Computed values

[HISS] ZrCl4 in I-42m, at 4 GPa: calculated band gap = 5.92 eV
[HSE06 hybrid DFT] RaTiO3 in Pm-3m (remark: doubtful): mean electron effective mass = 0.64 electron masses
[HSE06+D3] AgNCO in P21/m, -1% biaxial strain parallel to (001): volume = 15.8 Å³ per atom [observed: unstrained AgNCO (P21/m): volume 14.89 Å³/atom (diffraction)]
[DFT-LDA] pyrite-type GeN2 in Pa-3, (001) biaxial strain, ε∥ = +1.5%, ε⊥ = 0: calculated smallest direct gap = 2.591 eV